crystal & symmetry & system & theory & remark & result & experiment \\
\hline
ReMoSe₄ & P6̄m2 & at 1.5 GPa & rev-vdW-DF2 & - & average DOS within approximately ±0.2 eV of the Fermi level 0.571 states/eV per atom & - \\
stage-1 rubidium graphite & - & -0.75% uniaxial strain along [010] & PET-OMAD-S (machine-learned potential) & - & strain energy per atom 1.428 meV atom⁻¹; σ (uniaxial, tension positive) -4.497 GPa & - \\
Mo₂S₃Se & P3m1 & +0.5% uniaxial strain along [11-20] & PBE+D3(BJ) & - & theoretical lowest direct bandgap 1.306 eV & - \\
RuWO₄ & Cmmm & -2% biaxial strain in the (010) plane & PBE & doubtful & strain energy per atom 18.80 meV atom⁻¹ & - \\
PbGe₂C & P3m1 & - & rev-vdW-DF2 & - & formation enthalpy 0.4 eV atom⁻¹ & - \\
SnSSe & - & free-standing 2D crystal & LDA & - & conduction band minimum below the vacuum level 5.4 eV & - \\
AlIn₂GaAs₂Bi₂ & Pmm2 & - & LDA & - & formation enthalpy -0.1 eV atom⁻¹ & - \\
Ga₂SrAs₂ & P2₁/c & - & GLLB-SC & - & mh* (harmonic average over directions) 0.634 m_0 & - \\
InCa₂LiO₄ & P4/mmm & - & MACE-MPA-0 (machine-learned potential) & - & atomic volume 14 A^3/atom & - \\
AlInPAs & P3m1 & - & PBE & - & frequency of the lowest Γ-point optical mode (negative values denote imaginary frequencies) 66.03 1/cm & - \\
ReMoW₂S₈ & P3m1 & +1.2% uniaxial strain along [11-20] & PBE+D3(BJ) & - & atomic volume 17 A^3/atom & - \\
ZrHf₅N₆ & P6̄2m & - & PBEsol & - & average DOS within approximately ±0.4 eV of the Fermi level 0.262 states/eV per atom & - \\
Hf₂Cu₂RbCsN₄ & I4̄2m & +1.5% biaxial strain in the (001) plane, other dimensions held & PBE & - & strain energy per atom 5.658 meV atom⁻¹; mean in-plane stress (negative in compression) 3.121 GPa & - \\
Cd4MnSe5 & R3m & - & revPBE & - & atomic volume 30 A^3/atom & - \\
Fe₅B₂Si & I4/mcm & -2.4% biaxial strain in the (001) plane, other dimensions held & PBE & doubtful & strain energy per atom 17.85 meV atom⁻¹ & - \\
Al₂Ag₂Sr & I4/mmm & - & revPBE & - & atomic volume 23 A^3/atom & - \\
SnCd₂SiN₄ & Pc & +3% shear strain between [010] and [001] & PBE & - & theoretical VBM–CBM gap 0.6 eV & - \\
Cu₂Ir & P3̄m1 & - & LAK & - & average DOS within approximately ±0.2 eV of the Fermi level 0.650 states/eV per atom & - \\
karrooite (magnesium dititanate) & - & +3% biaxial strain in the (001) plane & rigid-ion Morse (force field) & - & atomic volume 12 A^3/atom & unstrained MgTi2O5 (Cmcm): volume = 11.37 Å³/atom (diffraction) \\
AuLaCaSi₃ & Amm2 & - & PBEsol & - & theoretical VBM–CBM gap 0.0 eV & - \\
Sc2B3As5 & Fmm2 & at 0.5 GPa & rev-vdW-DF2 & - & average DOS within approximately ±0.2 eV of the Fermi level 0.358 states/eV per atom & - \\
Al₂ScGaO₆ & R3 & -1% biaxial strain in the (0001) plane & PBEsol & - & atomic volume 9 A^3/atom & - \\
Nb₅P₆ & P6₃/mcm & - & r2SCAN & - & average DOS within approximately ±0.4 eV of the Fermi level 0.475 states/eV per atom & - \\
RhRu & C2/m & -0.8% biaxial strain in the (100) plane & PBE & - & average DOS within approximately ±0.2 eV of the Fermi level 1.160 states/eV per atom; Fermi-surface average of vF 5.070 10⁵ m/s; strain energy per atom 3.967 meV atom⁻¹; mean in-plane stress (negative in compression) -5.508 GPa & - \\